Computed values

CoC₄H₂O₄·3H₂O (space group P1̄, No. 2) by r2SCAN+U+rVV10 (remark: the magnetic order is undecided) => largest local moment 2.63 Bohr magnetons, saturation magnetisation μ_0M_s 0.19 T, E(lowest non-FM order) − E(FM) 0.0 meV per magnetic atom
Fe₁₇Ni₁₂ (space group I4̄3m, No. 217) by DFT (r2SCAN) => net magnetization 1.99 μB per atom
ordered Sr₀.₂₅Ca₀.₇₅HfO₃ (space group Pm, No. 6) by DFT (r2SCAN) => volume per atom 12.9 Å³/atom
Mn₃Ni₅ (space group Cmmm, No. 65) by r2SCAN+DMFT at 600 K with a fixed double counting => spectral weight on magnetic ions normalised to the total at the poorer edge of the DMFT energy gap, assigned 0 if there is no gap or a broad band sets it 0.00 %
Mg₂MnGa₃ (space group Cmcm, No. 63) by PBEsol+DMFT at 600 K with a fixed double counting, paramagnetic => charge gap of the paramagnetic DMFT solution 0.0 eV, largest single-axis instantaneous local moment from dynamical mean-field theory 2.68 Bohr magnetons, maximum single-axis long-lived local moment of the paramagnetic phase from DMFT 2.02 Bohr magnetons
SrB₂Se₄ (space group I422, No. 97) by HSE06+D3 => enthalpy of formation -0.83 eV atom⁻¹
KCu2AsS3 (space group P-1) by hybrid DFT (HSE06) => computed energy gap 2.36 eV
TaCuGa2 (space group P4/mmm) by DFT (r2SCAN) => enthalpy of formation -0.20 eV atom⁻¹
Na₂MgSiO₄ (space group Pc, No. 7) by DFT (r2SCAN) => enthalpy of formation -2.67 eV atom⁻¹
thallium indium disulfide-III by hybrid DFT (HSE06) => computed energy gap 0.97 eV [measured: TlInS2 (layered, C2/c): band gap = 2.28 eV (fundamental absorption edge)]
BaGe2O5 (space group Cmce) by r2SCAN+rVV10 => computed energy gap 2.81 eV
(101̄3) Ir₃Si₂ surface (space group P3̄m1, No. 164) by DFT (r2SCAN) => vacuum work function 5.06 eV